Q: What does PBEsol give for LaAlTa2Se8 in C2 (remark: doubtful: it includes the strain energy of another functional's geometry)?
A: The formation energy is -0.81 eV/atom.

Q: What does PBE give for elpasolite YLiCs$_{2}$Cl$_{6}$ (at p = 1.5 GPa)?
A: The lattice constant a is 10.38 Å, the density is 3.406 g/cm³, the mean distance to the nearest neighbour is 2.795 Å, the shortest distance from Li to its first shell of neighbours is 2.570 Å, the longest distance from Li to its first shell of neighbours is 2.570 Å and the change in volume is -6.305 %.
In experiments on YLiCs2Cl6 (Fm-3m) at ambient pressure, the density is 3.31 g/cm³. In experiments on YLiCs2Cl6 (elpasolite (cubic K2NaAlF6 type), Fm-3m) at ambient pressure, a = 10.479 Å (powder X-ray diffraction).

Task: estimate the PBE result for NiAs-type VP in P63/mmc (remark: doubtful).
Answer: mean Fermi velocity 2.294 10⁵ m/s

Q: What does r²SCAN+D3(BJ) give for NbW3S8 in Imm2 (-2% biaxial strain in the (010) plane)?
A: The density of states within about 0.4 eV of the Fermi level is 0.256 states/eV per atom, the energy relative to the unstrained cell is 14.26 meV/atom and the mean in-plane stress, positive in tension is -6.342 GPa.

Q: What does PBEsol give for rock-salt HfN?
A: The density of states within about 0.2 eV of the Fermi level is 0.300 states/eV per atom and the mean Fermi velocity is 10.97 10⁵ m/s.

Q: What does GLLB-SC give for GaInN$_{2}$ in Cm?
A: The mean electron effective mass is 0.09 m_e.

Task: estimate the revPBE result for AlC$_{2}$N in Pmm2 (remark: doubtful: it includes the strain energy of another functional's geometry).
Answer: formation energy 0.46 eV/atom

Task: estimate the PBE+D3(BJ) result for VSSe in P3m1 (-0.8% (0001) biaxial strain) (remark: doubtful).
Answer: net magnetic moment 0.12 μB/atom

Q: What does PBE give for a sheet of Re3Te2Se2Br (+0.5% biaxial strain in its plane)?
A: The computed smallest direct gap is 1.074 eV.

Task: estimate the PBEsol result for Rb$_{2}$Ge$_{2}$Br$_{3}$I$_{3}$ in Cm.
Answer: computed band gap 0.44 eV

Task: estimate the HSEsol result for FePbO$_{2}$ in P4/mmm.
Answer: net magnetic moment 0.97 μB/atom

Q: What does PBE give for wurtzite GaN in P63mc (at 5 GPa)?
A: The lowest optical phonon at the zone centre (negative if imaginary) is 136.3 cm⁻¹.

Task: estimate the HSE06@PBE result for Mg$_{2}$PbSeTe$_{2}$ in Imm2 (under uniaxial strain of +1% in the [010] direction).
Answer: computed band gap 1.81 eV

Q: What does PBE give for Y$_{5}$LaO$_{9}$ in Cm ((001) biaxial strain, ε$_{∥}$ = +1.6%, ε$_{⊥}$ = 0)?
A: The energy relative to the unstrained cell is 6.648 meV/atom and the mean in-plane stress, positive in tension is 4.617 GPa.

Q: What does PBEsol give for fcc Ta?
A: The density is 16.50 g/cm³, the mean distance to the nearest neighbour is 2.953 Å, the lattice constant a is 4.176 Å and the shortest distance from Ta to another atom is 2.953 Å.
Experimentally, Ta (Im-3m) has a density of 16.6 g/cm³ (bulk).

Q: What does PBE give for Sn$_{2}$Au$_{3}$Pd in C2/m (+1.5% (001) biaxial strain)?
A: The volume is 21.2 Å³/atom.

Q: What does r²SCAN0 give for cubic perovskite SnPbO$_{3}$ in Pm-3m?
A: The computed band gap is 4.42 eV.
As measured, SnPbO3 (Fd-3m) has a band gap of 2.8 eV (powder, UV-vis diffuse reflectance).

Q: What does MACE-MPA-0 (machine-learned potential) give for KYNb2O6 in P4/mmm?
A: The lowest optical phonon at the zone centre (negative if imaginary) is -124.5 cm⁻¹.

Q: What does PBE give for ZnSiN$_{2}$ in P2$_{1}$/c (-1% (001) biaxial strain)?
A: The volume is 11.0 Å³/atom.

Task: estimate the PBE result for CuAu-ordered Ga$_{2}$AsSb in P-4m2.
Answer: formation energy -0.22 eV/atom

Task: estimate the GW (G0W0@PBE) result for MgI2 in R-3m.
Answer: computed band gap 4.87 eV

Task: estimate the PBEsol result for HfTiCN in P4/mmm (under uniaxial strain of +0.8% in the [001] direction).
Answer: mean transverse strain -0.137 %

Task: estimate the PBEsol result for Zn$_{2}$CdSSe$_{2}$ in P3m1 (at p = 0.5 GPa).
Answer: volume 22.9 Å³/atom

Q: What does PBE give for MnGeO$_{3}$ in R3c?
A: The formation energy is -1.46 eV/atom.

Q: What does rVV10 give for GeSc$_{2}$Se$_{2}$Te$_{2}$ in R3m (remark: without LO-TO splitting)?
A: The highest zone-center phonon frequency is 248 cm-1.

Task: estimate the PBE result for Ag in Fm-3m.
Answer: density of states within about 0.2 eV of the Fermi level 0.262 states/eV per atom, mean Fermi velocity 14.26 10⁵ m/s, shear modulus (Hill average) 28.48 GPa, Young's modulus (Hill average) 77.49 GPa, elastic constant C11 112.6 GPa and elastic constant C12 82.46 GPa
As measured, Ag (Fm-3m) has a shear modulus of 29 GPa (polycrystal, cast block, average over directions, torsion), a Young's modulus of 79 GPa (fcc), a C11 of 124 GPa (fcc, 298 K) and a C12 of 93.67 GPa (fcc, single crystal, 300 K).

Q: What does LDA give for ScAuSTe in R3m?
A: The volume is 24.8 Å³/atom.

Q: What does LDA give for GeSi$_{3}$O$_{8}$ in P3m1?
A: The volume is 17.5 Å³/atom.

Q: What does LDA give for Ag2GaVTe4 in I-4 (+3% uniaxial strain along [001])?
A: The largest spin moment on one atom is 1.793 μB, the energy relative to the unstrained cell is 2.006 meV/atom and the uniaxial stress, positive in tension is 0.782 GPa.

Q: What does PET-OMat-S (machine-learned potential) give for TaBiO$_{4}$ in Cmmm?
A: The volume is 14.5 Å³/atom.
Experimentally, TaBiO4 (Pnna) has a volume of 13.72 Å³/atom (diffraction).

Task: estimate the Stillinger-Weber (force field) result for Hg2Zn3S4Se in R3m (remark: without LO-TO splitting).
Answer: highest zone-center phonon frequency 451 cm-1

Task: estimate the r²SCAN+rVV10 result for MgZnSn2O6 in R3.
Answer: formation energy -2.09 eV/atom